Mo4Co4GeSi3 [C2], substitutional arsenic on the silicon site (AsSi) (site 1 of 2), 1 in 9
functional: r2SCAN
electronic density of states near the Fermi level (within about 0.4 eV): 0.645 states/eV per atom

titanite-type CaAlSiO4F, substitutional germanium on the aluminum site (GeAl), 1 in 6
functional: PBEsol
total magnetic moment per cell: 1 Bohr magnetons
largest local spin magnetic moment μ_spin: 0.282 Bohr magnetons

MgCdTe2 [R3m], Ag substituting for Mg (site 1 of 2), 1 in 8
functional: LDA
remark: doubtful: it includes the strain energy of another functional's geometry
substitution energy E_sub: 2.43 eV

CsH(10-10) [P63/mmc], 18.6 Å film
functional: HSE06
computed band-gap energy: 2.30 eV
experimental value: CsH (Fm-3m): band gap = 4.4 eV (at zero pressure)

Cs2Pt3Se4 [Fmmm], P substituting for Se, 1 in 16
functional: vdW-DF-cx
total magnetic moment per cell: 0.999 Bohr magnetons
largest local spin magnetic moment μ_spin: 0.131 Bohr magnetons

Ag2Al2S3Se [C2], substitutional antimony on the sulfur site (SbS) (site 1 of 2), 1 in 12
functional: HLE17
computed largest spacing between adjacent energy levels near the Fermi level: 1.062 eV
computed occupied-unoccupied gap: 0.500 eV

MgPb2Se3 [P-3m1], Br substituting for Se (site 3 of 4), 1 in 18
functional: AM05
remark: doubtful: it includes the strain energy of another functional's geometry
substitution energy E_sub: 0.14 eV

Ti3Cu4 [I4/mmm], substitutional magnesium on the titanium site (MgTi) (10-fold site), 1 in 15
functional: r2SCAN+rVV10
electronic density of states near the Fermi level (within about 0.4 eV): 0.495 states/eV per atom
spin polarization near the Fermi level: 2.54 %
total magnetic moment per cell: 0.970 Bohr magnetons
largest local spin magnetic moment μ_spin: 0.207 Bohr magnetons

Fr2ZnF4 [I4/mmm], substitutional oxygen on the fluorine site (OF) (next to 1 Zn), 1 in 20
functional: PBEsol
substitution energy E_sub: 3.97 eV

Mg4W3TeO16 [C2]
functional: PBEsol
computed band-gap energy: 2.93 eV

Ge2Si3C3 [Amm2], neutral silicon-on-carbon antisite (SiC) (site 2 of 2), 32-atom cell, from the pure elements
functional: SOGGA
remark: doubtful: it includes the strain energy of another functional's geometry
formation energy: 0.26 eV

Ca3Sn [P63/m], (10-10) surface, 12.4 Å film
functional: PET-OMat-S (machine-learned potential)
surface energy γ: 0.53 J/m2

InGa3N2As2 [Pm], neutral In-on-As antisite (next to 3 Ga and 1 In), 32-atom cell, from the pure elements
functional: LDA
remark: doubtful: it includes the strain energy of another functional's geometry
formation energy: 1.81 eV

MoFe3Ir12 [P4/mmm]
functional: AM05
remark: not the ground state; doubtful: it includes the strain energy of another functional's geometry
ΔEf: -0.09 eV atom⁻¹

PdNi2 [Immm], (100) surface, 3.9 Å film
functional: PBEsol
surface energy γ: 2.28 J/m2

NbPt3Al2(101) [P4/mmm], 13.7 Å film
functional: HSE06
remark: doubtful: it includes the strain energy of another functional's geometry
surface energy γ: 2.09 J/m2

YbMn2Ge2 [I4/mmm]
functional: HISS
electronic density of states near the Fermi level (within about 0.2 eV): 0.273 states/eV per atom
spin polarization near the Fermi level: 16.50 %
largest local spin magnetic moment μ_spin: 3.836 Bohr magnetons
experimental value: ordered moment = 3.03 μB (for Mn, at 10 K, by neutron diffraction, on a powder)

ZrSe2 [R-3m], sheet, 3 layers
functional: rVV10
remark: doubtful
me*: 0.36 m_0

Ge6SSeTe4 [P3m1]
functional: r2SCAN
computed largest spacing between adjacent energy levels near the Fermi level: 0.464 eV
computed occupied-unoccupied gap: 0.464 eV

cubic perovskite SrFeO3, substitutional chromium on the iron site (CrFe), 1 in 7
functional: PBEsol
remark: doubtful
electronic density of states near the Fermi level (within about 0.4 eV): 0.267 states/eV per atom
spin polarization near the Fermi level: -42.14 %
total magnetic moment per cell: 18.93 Bohr magnetons
largest local spin magnetic moment μ_spin: 2.673 Bohr magnetons

CuAgCdI4 [C2]
functional: PBEsol
computed band-gap energy: 1.35 eV

PtS2Cl2 [C2/m], atomically thin sheet, 1 layer
functional: HSE06+D3
energy of cleavage: 0.20 J/m2

In2Se(001) [Cmcm], 6.0 Å film
functional: PET-OMat-S (machine-learned potential)
surface energy γ: 0.12 J/m2

ScVCr2O6 [R3], neutral H interstitial, 40-atom cell
functional: HSE06
remark: doubtful
computed largest spacing between adjacent energy levels near the Fermi level: 1.784 eV